Compound  Space group  Case  lab value  Method  Remark  Formation energy from the elements [eV atom⁻¹]
cubic Mn$_3$Co$_5$  Im$\bar{3}$m  -  -  PET-OMat-S (machine-learned potential)  -  -0.01
orthorhombic YAlO$_3$  Imma  -  YAlO3 (perovskite, Pnma): formation enthalpy -1813.4 kJ/mol (298 K)  PBE  -  -3.27
tetragonal SrHg$_2$Si$_2$  I4/mmm  -  -  PBE+D3(BJ)  doubtful: it includes the strain energy of another functional's geometry  -0.22
orthorhombic NaLaHf$_2$O$_6$  Amm2  -  -  PBE  -  -3.28
Rb3Co2NiF9  R-3m  -  -  PBE+U  -  -2.64
tetragonal Ho$_4$FeAs  P4/mcc  -  -  PBE  -  -0.41
SnZrSe$_4$  -  2D form  -  PBEsol  -  -0.77
cubic CoSi  Fm$\bar{3}$m  -  CoSi (P213): formation enthalpy -94.59 kJ/mol (298 K, Knudsen effusion mass spectrometry)  SevenNet-0 (machine-learned potential)  -  -0.10
K4Zr3V2O12  P-3m1  -  -  PBE+U  -  -2.90
monoclinic TaTi$_3$Si$_4$  Pm  -  -  PBE  -  -0.70
monoclinic ordered Sn$_{0.5}$Ge$_{0.5}$Se$_{0.25}$Te$_{0.75}$  Pm  -  -  PBE+D2  doubtful: it includes the strain energy of another functional's geometry  -0.24
CoRuGeSi  Pmn21  -  -  PBE  doubtful: it includes the strain energy of another functional's geometry  -0.28
Sb2POCl  P4/nmm  -  -  r2SCAN  doubtful: it includes the strain energy of another functional's geometry  -0.63
rhombohedral ordered NiGe$_{0.25}$Si$_{0.75}$  R3  -  -  PBE  -  -0.33
cubic KCdF$_3$  Pm$\bar{3}$m  -  -  PBEsol  -  -2.40
trigonal BiSbTe$_2$  P3m1  -  -  PBE+D3(BJ)  -  -0.16
trigonal TaHfCN  P3m1  -  -  PET-OMat-S (machine-learned potential)  -  -0.78
21R-SiC  -  -  SiC (F-43m): formation enthalpy -73.1 kJ/mol (give or take 0.033, at 298 K)  PBEsol  doubtful: it includes the strain energy of another functional's geometry  -0.27
trigonal HfCrN$_2$  P$\bar{3}$m1  -  -  AM05  doubtful: it includes the strain energy of another functional's geometry  -0.88
tetragonal Ba$_3$ZnP$_2$S  P4/mmm  -  -  MACE-MPA-0 (machine-learned potential)  -  -1.21
tetragonal KYHf$_2$O$_6$  P4/mmm  -  -  PBEsol  doubtful: it includes the strain energy of another functional's geometry  -3.19
trigonal Zr$_3$Se$_5$Te  P3m1  -  -  PBE+D3(BJ)  -  -1.27
orthorhombic PrVSb$_3$  Pbcm  -  -  PBE  -  -0.55
monoclinic ordered MgGa$_{0.5}$Al$_{1.5}$O$_4$  C2/m  -  -  PBEsol+D3  doubtful: it includes the strain energy of another functional's geometry  -2.84
rhombohedral Hf$_3$Sn$_3$N$_8$  R3  -  -  PBEsol  -  -0.67
MgInB2C2  Pmm2  -  -  PET-MAD-S 1.6 (machine-learned potential)  -  0.31
Li2NiAs2  Cmcm  -  -  LDA  -  -0.49
hexagonal MoTaN$_2$  P$\bar{6}$m2  -  -  LDA  doubtful: it includes the strain energy of another functional's geometry  -0.94
tetragonal Gd$_2$PdGa$_8$Al$_4$  P4/nbm  -  -  PBE+U  -  -0.37
HfTiN2  Pmmn  -  -  PBE+rVV10L  doubtful: it includes the strain energy of another functional's geometry  -1.75
orthorhombic Rb$_2$Au$_2$Zr$_2$PN$_3$  Fmm2  -  -  vdW-DF-cx  -  -0.64
tetragonal Pb$_4$C$_3$Ge  P$\bar{4}$m2  -  -  rSCAN  doubtful: it includes the strain energy of another functional's geometry  1.20